{"compound": "Pb₄S₂TeSe", "space_group": "Pm, #6", "method": "rVV10", "calculated bandgap [eV]": 0.49}
{"compound": "Pd6Ge2Si", "space_group": "P-62m", "system": "P-62m order with 50% unlike pairs", "method": "SevenNet-l3i5 (machine-learned potential)", "atomic volume [Å³ per atom]": 15.1}
{"compound": "ZrWN2", "space_group": "P-6m2", "system": "+1% uniaxial strain along [0001]", "method": "PBE", "density of states N(E) averaged over approximately EF ± 0.2 eV [states/eV per atom]": 0.183, "mean magnitude of the group velocity on the Fermi surface [10⁵ m/s]": 2.851, "strain energy per atom [meV atom⁻¹]": 1.180, "applied uniaxial stress (σ > 0 for tension) [GPa]": 3.867}
{"compound": "GeYGa₃Te₇", "space_group": "P3m1, #156", "method": "LDA", "remark": "doubtful: it includes the strain energy of another functional's geometry", "E_form [eV atom⁻¹]": -0.40}
{"compound": "Ti4TeSe3", "space_group": "P-6m2", "method": "PBE", "elastic stiffness c33 [GPa]": 208.8, "elastic stiffness c44 [GPa]": 114.9, "Poisson's ratio (Hill)": 0.237, "polycrystalline longitudinal elastic wave velocity vl [km s⁻¹]": 5.619, "transverse acoustic velocity vT in polycrystalline form [km s⁻¹]": 3.298, "Debye temperature from elastic wave velocities [K]": 410.7}
{"compound": "beta-Si₃N₄", "system": "under uniaxial strain of +0.75% in the [0001] direction", "method": "HSE06@PBE", "calculated Eg (direct) [eV]": 5.853, "experiment": "unstrained Si3N4 (Fd-3m): band gap = 4.85 eV (powder, soft X-ray emission and absorption)"}
{"compound": "Hg₄S₂SeTe", "space_group": "P3m1, #156", "system": "at the lattice parameters of Cd₄S₂SeTe", "method": "PBE", "remark": "without LO-TO splitting", "highest optical phonon frequency at Γ [cm^-1]": 256}
{"compound": "PdPtSi₂", "space_group": "Pm, #6", "method": "r2SCAN", "D_calc [g/cm^3]": 9.927, "average nearest-neighbour interatomic distance [Å]": 2.426, "cell parameter a [Å]": 8.212, "unit-cell parameter b [Å]": 3.549, "unit cell dimension c [Å]": 8.235, "conventional-cell β [°]": 94.33}
{"compound": "VTaN₂", "space_group": "P6̄, #174", "system": "+2% isotropic strain within the (0001) plane", "method": "PET-OMAD-S (machine-learned potential)", "atomic volume [Å³ per atom]": 10.6}
{"compound": "rock-salt AgCl", "space_group": "Fm-3m", "system": "at 4 GPa", "method": "r2SCAN", "electron band mass [m_0]": 0.28, "experiment": "AgCl (Fm-3m) at ambient pressure: electron mass = 0.431 m_e (polaron mass, cyclotron resonance)"}
{"compound": "Li5V4O8", "space_group": "F-43m", "method": "PBE", "remark": "not the ground state", "atomic volume [Å³ per atom]": 8.8}
{"compound": "TaSe₂", "system": "two-dimensional crystal", "method": "PBEsol", "DOS at EF [states/eV per atom]": 0.686, "average in-plane Young's modulus of the sheet [N/m]": 81.16}
{"compound": "Ru₃SiGe₄", "space_group": "P3m1, #156", "method": "PET-MAD-S 1.6 (machine-learned potential)", "shear modulus (VRH average) [GPa]": 36.88, "VRH-averaged elastic modulus E [GPa]": 100.4, "elastic stiffness c11 [GPa]": 167.4, "elastic stiffness c12 [GPa]": 88.48, "elastic stiffness c13 [GPa]": 90.25, "elastic stiffness c33 [GPa]": 218.9}
{"compound": "Pt₂MoNb", "space_group": "Pm, #6", "system": "-2% isotropic strain within the (001) plane", "method": "r2SCAN", "density of states N(E) averaged over approximately EF ± 0.2 eV [states/eV per atom]": 0.754, "strain energy per atom [meV atom⁻¹]": 12.99, "⟨σ∥⟩ (tension positive) [GPa]": -4.028}
{"compound": "SnPb", "space_group": "I4̄m2, #119", "method": "MACE-MPA-0 (machine-learned potential)", "E_form [eV atom⁻¹]": 0.09}
{"compound": "NiRuHf₂Si₂", "space_group": "R3̄m, #166", "system": "under 6 GPa pressure", "method": "PBEsol", "density of states N(E) averaged over approximately EF ± 0.2 eV [states/eV per atom]": 0.275}